Calculated properties

Calculations on Mg5BaSb4 [I-4m2] with HSEsol yield a calculated min. direct gap of 1.15 eV, a calculated density of 4.20 g/cm^3 and a formation energy with respect to competing phases of 36 meV atom⁻¹.

With DFT-HSE06, we obtain for red HgI2 a calculated min. direct gap of 1.94 eV. Experimentally, it has a band gap of 2.1 eV (tetragonal (red), single crystal).

With DFT-r2SCAN, we obtain for skutterudite CoSb3 a calculated min. direct gap of 0.43 eV. Measurements on it find a band gap of 0.03 eV (skutterudite, ultraviolet photoemission spectroscopy).

Calculations on KF3 [I4_1/amd] with DFT-HSE06 yield a calculated min. direct gap of 4.49 eV.

Calculations on PbRbCl2F [Amm2] with DFT-HSE06 yield a calculated min. direct gap of 3.69 eV, a calculated density of 4.04 g/cm^3 and a formation energy with respect to competing phases of 42 meV atom⁻¹.

With DFT-HSE06, we obtain for FeRbF3 [I4/mcm] a calculated min. direct gap of 4.21 eV.

With r2SCAN+U, we obtain for V3O7 [P-1] a calculated min. direct gap of 1.09 eV.

Calculations on PdP2 [C2/c] with DFT-HSE06 yield a calculated min. direct gap of 0.77 eV.

With DFT-HSE06, we obtain for MgAl2H8 [P2] a calculated min. direct gap of 3.43 eV.

Calculations on MgCs3H5 [I4/mcm] with DFT-HSE06 yield a calculated min. direct gap of 3.54 eV.

Calculations on Be2Tl3NaF8 [P-3m1] with DFT-HSE06 yield a calculated min. direct gap of 5.41 eV, a calculated density of 6.03 g/cm^3 and a formation energy with respect to competing phases of 1 meV atom⁻¹.

Calculations on BaLiI3 [P2_1/m] with DFT-HSE06 yield a calculated min. direct gap of 4.12 eV.

With DFT-HSE06, we obtain for CdTl2O2 [R-3m] a calculated min. direct gap of 1.99 eV.

With DFT-HSE06, we obtain for BaCl2F8 [I422] a calculated min. direct gap of 5.58 eV.

Calculations on CuAgCl4 [P2_1/c] with DFT-HSE06 yield a calculated min. direct gap of 0.34 eV.

With DFT-HSE06, we obtain for AuAgI2 [I-42d] a calculated min. direct gap of 1.52 eV.

Calculations on NaAg3TiS4 [P-43m] with r2SCANh yield a calculated min. direct gap of 2.77 eV, a calculated density of 3.96 g/cm^3 and a formation energy with respect to competing phases of -18 meV atom⁻¹.

With DFT-HSE06, we obtain for RhCuCs2I6 [Fm-3m] a calculated min. direct gap of 0.46 eV.

With DFT-HSE06, we obtain for defect chalcopyrite Al2HgTe4 a calculated min. direct gap of 1.93 eV, a calculated density of 5.52 g/cm^3 and a formation energy with respect to competing phases of -33 meV atom⁻¹. In experiments on it, the density is 5.81 g/cm³ (defect chalcopyrite, structure assignment uncertain).

Calculations on TcP2O7 [P2_1] with DFT-r2SCAN yield a calculated min. direct gap of 2.24 eV.

Calculations on BiCaLi [Pnma] with DFT-HSE06 yield a calculated min. direct gap of 1.09 eV and a calculated density of 5.45 g/cm^3.

Calculations on ThNa2P2 [P-3m1] with DFT-HSE06 yield a calculated min. direct gap of 2.25 eV.

With DFT-HSE06, we obtain for vacancy-ordered double perovskite TiCs2I6 a calculated min. direct gap of 1.83 eV.

With DFT-r2SCAN, we obtain for SrCrTeF [P4/nmm] a calculated min. direct gap of 1.10 eV.